Simulation summary

According to r²SCAN, ZrCoBi (space group F-43m) has a volume per atom of 19.7 Å^3/atom. At the HSE06@PBE level, rhombohedral Ba2 I1 P1 (space group R-3m) shows a computed band gap of 1.89 eV. At the GGA-PBEsol level, tetragonal La1 Ni2 Si2 (space group I4/mmm) shows a density of states within about 0.2 eV of the Fermi energy of 0.789 states/eV per atom, a modulus of rigidity (Hill average) of 63.51 GPa, an aggregate Young's modulus Y (VRH) of 164.2 GPa, a C11 of 229.8 GPa, a C12 of 78.67 GPa and a C13 of 98.45 GPa. At the LDA level, B2 RuGa (space group Pm-3m) (+1% biaxial strain in the (110) plane) shows a density of states within about 0.2 eV of the Fermi energy of 0.888 states/eV per atom, an average Fermi velocity of 4.829 10⁵ m/s, a Drude ħω_p (rms average over x, y and z) of 7.643 eV, a bulk resistivity × MFP, directional mean of 5.601 10⁻¹⁶ Ω m², a strain energy of 3.263 meV per atom and a direction-averaged in-plane stress σip (positive for tension) of 4.021 GPa. At the GGA-PBEsol level, cubic Ca1 F6 Sn1 (space group Fm-3m) (remark: without LO-TO splitting) shows a highest optical phonon frequency at Γ of 612 cm⁻¹. At the GGA-PBEsol level, rhombohedral Hf1 N2 Ti1 (space group R3m) shows a density of 8.066 g/cm^3, an avg. NN distance rNN of 2.012 Å, a lattice parameter a of 3.336 Å, a lattice parameter c of 16.30 Å and an average distance from the Ti site to its 4 nearest neighbors of 1.997 Å. At the PET-OMat-S (machine-learned potential) level, rhombohedral In1 N2 Sc1 (space group R3m) (uniaxially strained by +0.75% along [11-20]) shows a volume per atom of 15.4 Å^3/atom. At the GGA-PBEsol level, tetragonal C1 Mo1 Ti1 (space group I-4m2) (remark: doubtful) shows a c-axis resistivity scaling figure of merit (ρ0λ) of 16.58 10⁻¹⁶ Ω m². At the WC level, cubic Pt1 Ru2 W1 (space group Fm-3m) shows a computed band gap of 0.00 eV. At the LDA level, A15 V3Au shows a density of states within about 0.2 eV of the Fermi energy of 1.765 states/eV per atom. At the PBEsol+D3 level, MgZnSe2 (space group P3m1) (+2% biaxial strain in the (0001) plane, other dimensions held) shows an effective mass of electrons of 0.13 m0. At the GW (G0W0@PBE) level, c-boron phosphide shows a computed band gap of 1.92 eV. When BP (F-43m) is measured, the band gap is 2.0 eV (300 K).